Simulation summary

- InBiSe2 [R3m], +1% uniaxial strain along [1-100]: rVV10 (remark: doubtful: the gap is so narrow that the bands may be inverted) electron band mass 0.13 m0
- BCu2InSe4 [Fmm2]: HSE06 median optical excitation energy 5.068 eV
- Ag7F31Zr6 [R-3], -1% uniaxial strain along [11-20]: HSE06 electron band mass 0.73 m0
- B19 TiAu [Pmma], at 7.5 GPa: PBEsol length of lattice vector a 4.550 angstrom, lattice parameter b 2.795 angstrom, lattice constant c 4.881 angstrom, mass density 13.10 g/cm3, average distance from each atom to its closest neighbor 2.758 angstrom, d_min(Ti–first shell) 2.758 angstrom; vs measured: TiAu (Pmma): a = 4.632, b = 2.949, c = 4.886 Å (polycrystal, 300 K, X-ray diffraction, on the paper's own axes)
- Pt5PdSe12 [C2/m]: r2SCAN-L (remark: doubtful: it includes the strain energy of another functional's geometry) ΔH_f -0.4 eV/atom
- TaPt2Ni [Pmmn]: MACE-MPA-0 (machine-learned potential) bulk modulus 258 GPa
- C14H8Fe2N6O4S4 [P-1], at 6 GPa: TM max. atomic spin moment m_s 1.916 μB
- GeLa6S2Te3 [C2/m]: r2SCAN N(E) within ~0.4 eV of E_F 0.460 states/eV per atom
- Pt5GaAs [P4/mmm]: PET-OMat-S (machine-learned potential) G_H 61.56 GPa, aggregate Young's modulus Y (VRH) 166.8 GPa, C11 257.6 GPa, C12 172.2 GPa, C13 152.2 GPa, C33 250.4 GPa
- C15H26O3S [P1], at 1 GPa: LDA (remark: doubtful: the cell may not be fully relaxed) computed direct band gap 4.240 eV
- MoPd12 [Im-3]: PBEsol lowest zone-center optical phonon frequency (negative if imaginary) 79.28 cm^-1
- SiV [P213]: HSE06 (remark: doubtful: it includes the strain energy of another functional's geometry) ΔH_f -0.5 eV/atom
- Al2S3 [C2/c], on the lattice of Al2Se3: PBEsol electron band mass 0.54 m0
- AlGaN3Sc [P3m1]: PBEsol bulk modulus 231 GPa
- BaCo2Ge [P63/mmc], at 6 GPa: PBEsol volume change -8.645 %
- LaNiPt2 [P4/mmm]: PET-OMat-S (machine-learned potential) bulk modulus 132 GPa